tetragonal AgAlTe2 (space group I-42d), substitutional Be on the Ag site, 1/10 substitution by r²SCAN (remark: doubtful: it includes the strain energy of another functional's geometry) → substitution energy E_sub 1.47 eV
rhombohedral Cs5AuAs2 (space group R-3m) by HSE06 → volume 40.8 Å³ per atom
trigonal AgCuAl3 (space group P-3m1) by SevenNet-l3i5 (machine-learned potential) → lowest zone-center optical phonon frequency (negative if imaginary) 56.93 cm-1
monoclinic Na2CN2(010) slab (space group C2/m), 4.9 Å thick layer by GGA-PBEsol → ionisation energy 4.37 eV
A15 V3Ir, substitutional Pb on the vanadium site, 1/24 substitution by LDA (remark: doubtful: it includes the strain energy of another functional's geometry) → substitution energy E_sub 2.87 eV
tetragonal W4Mo5(110) slab (space group I4/mmm), 13.3 Å thick layer by LDA → computed energy band gap 0.00 eV
rhombohedral ScCu9Ga2 (space group R-3m) by GGA-PBEsol → unit-cell parameter a 4.823 Å, unit cell dimension c 23.48 Å
tetragonal Zr4RhGa (space group I422), neutral vacancy on the Rh sublattice, supercell of 24 atoms by TM → D(E) averaged from about 0.4 eV below to about 0.4 eV above E_F 1.075 states/eV per atom
Ruddlesden-Popper Ba2ZrO4 (space group I4/mmm), Sr substituting for Zr, 1 in 5 by AM05 → net spin magnetisation per cell 1.969 μ_B, largest single-site spin moment (m_max) 0.330 μ_B
triclinic HfZr3S4Se4 (space group P1), neutral vacancy on the Se sublattice (site 4 of 4), 24-atom supercell, elemental reference states by vdW-DF (remark: doubtful: it includes the strain energy of another functional's geometry) → energy of formation 3.25 eV
monoclinic Ta2Pd4Au3(100) slab (space group C2/m), 8.4 Å thick layer by HSEsol → workfunction 4.11 eV
tetragonal LaAg6Al2 (space group P4/mmm), substitutional Ge on the Al site, 1/8 substitution by r²SCAN → substitution energy E_sub -0.36 eV
orthorhombic Pd3Au2Al(010) slab (space group Cmmm), 6.2 Å thick layer by GGA-PBEsol → workfunction 5.14 eV
rhombohedral Rb4PbBr6 (space group R-3c), substitutional Se on the Br site, doped with 4.17% selenium by HSE06 → computed largest energy gap near the Fermi level 3.128 eV, computed electronic gap between occupied and empty levels 1.275 eV, net spin magnetisation per cell 1 μ_B, largest single-site spin moment (m_max) 0.434 μ_B
orthorhombic Au2Zn2Al (space group Cmc2_1) by r²SCAN → E_form -0.27 eV per atom
monoclinic PdAu2Cu2Zn2(001) slab (space group C2/m), 12.5 Å thick layer by r²SCAN → mean nearest-neighbour distance 2.638 Å, slab thickness between the outermost nuclei 11.45 Å, shortest nearest-neighbor distance 2.617 Å
SrMgZn2 (space group R-3m), (11-20) surface, 4.6 Å film by HSE06 → D(E) averaged from about 0.2 eV below to about 0.2 eV above E_F 0.705 states/eV per atom
monoclinic Ca2MgWO6 (space group P2_1/c) by HSE06 → unit-cell parameter a 5.404 Å, b lattice parameter 5.555 Å, unit cell dimension c 9.401 Å, density 5.519 g/cm^3, mean nearest-neighbour distance 2.011 Å, β angle of the conventional unit cell 125.0 °; vs experiment: a = 5.426, b = 5.551 Å (Rietveld refinement of powder XRD, on the paper's own axes)
BaGeAsP (space group I212121) by r²SCAN → volume 27.2 Å³ per atom
tetragonal MgTl2SiSe4 (space group I-42m) by HSEsol → computed energy band gap 1.11 eV
orthorhombic K2ZnSi2O6 (space group C222_1), substitutional P on the O site (site 4 of 4), 1/24 substitution by r2SCAN+rVV10 (remark: doubtful: it includes the strain energy of another functional's geometry) → substitution energy E_sub 5.95 eV
tetragonal Hf3ZrRh2 (space group P4/mmm), neutral vacancy on the Hf sublattice (13-fold site), 24-atom supercell, elemental reference states by r²SCAN → energy of formation 2.55 eV
TiAl3-type Pd3In (space group I4/mmm), Pb substituting for In, 1 in 8 by r²SCAN → D(E) averaged from about 0.4 eV below to about 0.4 eV above E_F 0.448 states/eV per atom
GeSiCSn (space group Pmm2), (100) surface, 5.4 Å film by r²SCAN → workfunction 4.60 eV